First-principles data

Q: What does DFT (LDA) give for Al3BN2P2 (P-4m2) (+2.4% biaxial strain in the (001) plane)?
A: The strain energy is 10.15 meV/atom and the mean in-plane stress σ_∥ (positive = tensile) is 5.281 GPa.

As measured, MnGeO3 (Pbca) has a volume of 12.07 Å³/atom (diffraction).
Task: estimate the vdW-DF2 result for manganese metagermanate ilmenite.
Answer: atomic volume 11.3 Å^3/atom

Q: What does GLLB-SC give for MgSr2Se3 (P-3m1)?
A: The computed direct band gap is 4.519 eV.

Task: estimate the optB88-vdW result for Rh2NiScB2 (Cccm).
Answer: density of states within about 0.4 eV of the Fermi energy 0.444 states/eV per atom